Simulation summary

When zinc-blende mercury(II) selenide (-0.75% biaxial strain in the (001) plane) is calculated with PET-OMAD-S (machine-learned potential), the strain energy per atom is 0.383 meV/atom and the mean in-plane stress (negative in compression) is -0.276 GPa.

When SnMoSe₄ (space group P3m1, no. 156) is calculated with rev-vdW-DF2, the crystallographic density Dx is 6.274 g/cc, the mean NN distance is 2.642 Å, the cell length a is 3.628 Å, the c is 12.32 Å and the mean Se-site bond distance (CN = 3) is 2.642 Å.

We ran DFT-PBEsol on GaAlP₂ (space group R3m, no. 160) (-2.4% biaxial strain in the (0001) plane) and found that its ε⊥ (normal to the (0001) plane) is 1.278 %.

When HfZr₃S₈ (space group P-4m2, no. 115) (at 1.5 GPa) is calculated with PET-MAD-S 1.6 (machine-learned potential), the average volume per atom is 20.7 Å3/atom.

In the lab, VSi2 (P6422) shows a volume of 12.82 Å³/atom (diffraction). We ran vdW-DF-cx on hexagonal vanadium disilicide and found that its average volume per atom is 12.7 Å3/atom.

We ran DFT-PBE on HfTi₃O₈ (space group C2/m, no. 12) (+1.2% biaxial strain in the (001) plane) and found that its calculated bandgap is 1.88 eV.

In experiments on FeGa3 (P42/mnm), the formation enthalpy is -99.2 kJ/mol, or -0.257 eV/atom (powder, 298 K, direct synthesis calorimetry). We ran DFT (LDA) on iron trigallide (space group P4₂/mnm, no. 136) (remark: doubtful: it includes the strain energy of another functional's geometry) and found that its formation energy from the elements is -0.32 eV/atom.

Experiment gives GaAs (zincblende, F-43m) at ambient pressure a band gap of 1.43 eV. When wurtzite GaAs (space group P63mc) (at 0.5 GPa) is calculated with PBE0, the calculated lowest direct bandgap is 1.499 eV.

We ran hybrid DFT (HSE06) on Ga₃B₂N₅ (space group I-4m2, no. 119) and found that its calculated bandgap is 4.26 eV.

When manganese monotelluride (space group P6₃/mmc, no. 194) (+1.2% biaxial strain in the (0001) plane) is calculated with DFT (LDA), the net magnetic moment μ is 0.00 Bohr magnetons per atom.

When MoV₃O₈ (space group C2/m, no. 12) (-0.75% biaxial strain in the (001) plane) is calculated with DFT (r2SCAN), the density of states within about 0.4 eV of the Fermi energy is 0.402 states/eV per atom, the spin polarization near the Fermi level is 93.31 %, the maximum local spin moment is 1.194 Bohr magnetons, the strain energy per atom is 1.105 meV/atom and the mean in-plane stress (negative in compression) is -2.225 GPa.

Measurements on SiC (R3m) find a volume of 10.33 Å³/atom (diffraction). When 4H-SiC (space group P63mc) is calculated with DFT-PBE, the average volume per atom is 10.5 Å3/atom.

Experiment gives ZnS (P63mc) a band gap of 3.85 eV (4H). When 4H-zinc monosulfide (space group P6₃mc, no. 186) is calculated with hybrid DFT (HSE06), the calculated bandgap is 3.52 eV.

When GaB3N3P (space group P3m1) (on the lattice of AlB3N3P) is calculated with PBE+D3(BJ), the mean NN distance is 1.697 Å and the mean Ga-site bond distance (CN = 3) is 1.742 Å.

As measured, ZrO2 (Fm-3m) has a = 5.07 Å (fluorite). When cubic zirconium(IV) oxide is calculated with DFT-PBE (remark: doubtful), the mean NN distance is 2.216 Å, the cell length a is 5.118 Å and the mean Zr-site bond distance (CN = 8) is 2.216 Å.

As measured, NaI (Fm-3m) at ambient pressure has a density of 3.67 g/cm³ (nominal density). As measured, NaI (rock-salt (B1), Fm-3m) at ambient pressure has a = 6.46 Å (298 K). When NaI (space group Fm-3m) (at 4 GPa) is calculated with DFT (r2SCAN), the cell length a is 6.118 Å, the crystallographic density Dx is 4.349 g/cc, the mean NN distance is 3.059 Å, the shortest Na–neighbor distance in the first coordination shell is 3.059 Å, the d_max from Na to its first coordination shell is 3.059 Å and the volumetric strain is -14.53 %.

We ran AM05 on HfTi₇Si₇Ge (space group Pm, no. 6) (+4.5% biaxial strain in the (001) plane) and found that its calculated bandgap is 0.00 eV.

We ran GFN1-xTB (tight binding) on In₇P₅As₂ (space group Imm2, no. 44) (Imm2 order with 43% unlike pairs) and found that its ΔE relative to the Imm2 ordered structure (29% unlike pairs) is -3.530 meV/atom.

We ran DFT-PBE on Ga3Al2Sb5 (space group R3m) and found that its cell length a is 4.402 Å, its c is 53.84 Å, its crystallographic density Dx is 4.808 g/cc, its mean NN distance is 2.693 Å, its shortest Ga–neighbor distance in the first coordination shell is 2.688 Å and its d_max from Ga to its first coordination shell is 2.697 Å.

When Na₆SbBi (space group P-6m2, no. 187) is calculated with PBE+D3(BJ), the second-order elastic constant C33 is 52.45 GPa, the second-order elastic constant C44 is 8.76 GPa, the ν_VRH is 0.231, the polycrystalline P-wave velocity is 3.408 km s⁻¹, the vt (polycrystal) is 2.016 km s⁻¹ and the Debye temperature from elastic constants is 216.8 K.

We ran DFT-PBE on Zn4HgS5 (space group I-4m2) and found that its average volume per atom is 21.4 Å3/atom.

We ran DFT-PBE on Al3P2As (space group Imm2) and found that its hole conductivity effective mass (directional harmonic mean) is 0.349 m₀.

We ran DFT-PBE on Ba₂ZrPbO₆ (space group P4/mmm, no. 123) and found that its crystallographic density Dx is 7.091 g/cc, its mean NN distance is 2.296 Å, its cell length a is 4.285 Å, its c is 8.532 Å and its mean Zr-site bond distance (CN = 6) is 2.121 Å.

When La₃TiAl₂O₉ (space group Cmmm, no. 65) (+0.8% biaxial strain in the (001) plane) is calculated with DFT-PBEsol, the calculated bandgap is 0.00 eV.